HfTaC2 in P4/mmm by AM05 → lowest optical phonon at the zone centre (negative if imaginary) 163.1 cm⁻¹
ordered PtGe0.375Si0.625 in Pm, ε_[100] = +1%, uniaxial by r²SCAN → longest distance from Ge to its first shell of neighbours 2.957 Å, mean transverse strain -0.336 %
YIn2GaN4 in I4/mmm by MACE-MPA-0 (machine-learned potential) → formation energy -0.30 eV/atom
Bi in P4/nmm by r²SCAN (remark: doubtful) → volume 34.5 Å³/atom; vs experimental value: Bi (R-3m): volume = 35.38 Å³/atom (diffraction)